{"formula": "W3Mo2", "sg": "No. 69", "case": "uniaxially strained by +1.5% along [001]", "xc": "r2SCAN meta-GGA", "volume [Å³/atom]": 16.0}
{"formula": "PbCdSeTe", "sg": "No. 156", "xc": "GGA-PBEsol", "volume [Å³/atom]": 35.1}
{"formula": "lead dioxide", "sg": "No. 225", "xc": "GW (G0W0@PBEsol)", "calculated band gap [eV]": 0.00, "experiment": "PbO2 (β, P42/mnm): optical gap = 1.7 eV"}
{"formula": "Ta3Nb3W4Mo4", "sg": "No. 38", "case": "Amm2 chemical order, 50% hetero-pairs", "xc": "GGA-PBEsol", "formation energy [eV/atom]": -0.07}
{"formula": "RaMnTeO6", "sg": "P312", "case": "at 6 GPa", "xc": "HSE12s", "net magnetic moment [μB/atom]": 0.33}
{"formula": "K2HgSiTe4", "sg": "No. 121", "xc": "GGA-PBEsol", "volume [Å³/atom]": 32.1}
{"formula": "Ga2In2B2AsSb5", "sg": "No. 25", "case": "at 4.5 GPa", "xc": "GGA-PBEsol", "volume [Å³/atom]": 23.8}
{"formula": "C4H5N3O2", "sg": "No. 1", "case": "at 3 GPa", "xc": "r2SCAN+D4", "volume [Å³/atom]": 8.2, "experiment": "C4H5N3O2 (P1) at ambient pressure: volume = 9.69 Å³/atom (105 K, diffraction)"}
{"formula": "silicon tetrafluoride", "sg": "No. 15", "case": "+2% biaxial strain parallel to (001)", "xc": "HSE06+D3", "calculated band gap [eV]": 10.26}
{"formula": "Sn4SiGe3", "sg": "No. 25", "xc": "SevenNet-l3i5 (machine-learned potential)", "volume [Å³/atom]": 28.8}
{"formula": "In4AlN4Sb", "sg": "No. 44", "xc": "SevenNet-l3i5 (machine-learned potential)", "volume [Å³/atom]": 17.7}
{"formula": "TiSiC2", "sg": "P63mc", "case": "+1.5% uniaxial strain along [11-20], other dimensions held", "xc": "DFT-LDA", "remark": "doubtful", "hole mass (harmonic mean over directions) [m_e]": 1.514}